Calculated properties

| formula | space group | case | theory | remark | result | measured |
|---|---|---|---|---|---|---|
| ReWO6 | - | two-dimensional structure, strained +2.4% along both in-plane axes | r²SCAN | - | elastic strain energy 21.01 meV per atom; avg. in-plane σ2D (tension > 0) 7.707 N/m | - |
| Ni3PtSi4 | Pm, no. 6 | (001)-plane biaxial strain: -2.4% | TPSS | - | electronic density of states near the Fermi level (within about 0.4 eV) 0.298 states/eV per atom | - |
| SbNbO4 | Cmmm | - | LDA | - | calculated E_gap 0.32 eV | SbNbO4 (Pna21): band gap = 3.1 eV (powder) |
| NaCl-type cerium monoxide | - | (111)-plane biaxial strain: -1.5% | SevenNet-0 (machine-learned potential) | - | lowest Γ-point phonon frequency excluding acoustic modes (imaginary reported as negative) 258.1 cm-1 | - |
| TiPbCl6 | Pmma, no. 51 | - | HSE | - | calculated E_gap 0.00 eV | - |
| Pt2Si (diplatinum silicide) | P-62m, no. 189 | +3.6% strain along the [0001] axis, no transverse cell relaxation | LDA (VWN) | - | electronic density of states near the Fermi level (within about 0.2 eV) 0.223 states/eV per atom | - |
| 2H-tungsten disulfide | - | - | r²SCAN | - | calculated E_gap 1.11 eV | band gap = 1.4 eV (bulk, indirect) |
| SrB6 (strontium hexaboride) | Pm-3m, no. 221 | -2.4% strain along the [110] axis, no transverse cell relaxation | vdW-DF-C09 | - | elastic strain energy 5.554 meV per atom; σ (uniaxial, tension positive) -7.111 GPa | - |
| Co6WTa | P4/mmm, no. 123 | - | GGA-PBEsol | - | lattice parameter a 3.565 Å; lattice constant c 7.131 Å; density 13.16 g/cc; mean distance to the closest neighbouring atom 2.499 Å | - |
| NiCo3Si8 | Cmmm, no. 65 | - | GGA-PBEsol | - | electronic density of states near the Fermi level (within about 0.4 eV) 0.281 states/eV per atom | - |
| wurtzite cadmium sulfide | - | uniaxial strain ε = +1.2% along [0001] | Stillinger-Weber (force field) | - | V/N 25.0 Å3/atom | unstrained CdS (P63mc): volume = 25.12 Å³/atom (diffraction) |
| ZnCd2MgS4 | P3m1, no. 156 | uniaxial strain ε = -1.2% along [11-20] | GGA-PBEsol | - | mean ε_trans 0.406 % | - |
| Sr4Ca | R-3m, no. 166 | - | PET-OMAD-S (machine-learned potential) | - | C44 5.98 GPa; ν_VRH 0.271; polycrystalline P-wave velocity 2.870 km s⁻¹; transverse wave speed cT in a polycrystalline solid 1.609 km s⁻¹; elastic-constant Debye temperature TD 145.3 K | - |
| Hf2SSe2Te | - | sheet | GGA-PBE | doubtful | vacuum work function 4.86 eV | - |
| Ni3Co3Fe2 | P4mm, no. 99 | (110)-plane biaxial strain: +4.5% | GGA-PBEsol | - | net spin moment 1.52 μB per atom | - |
| ZnMgTe2 | P-4m2, no. 115 | (001)-plane biaxial strain: +2% | PET-MAD-S 1.6 (machine-learned potential) | - | V/N 31.5 Å3/atom | - |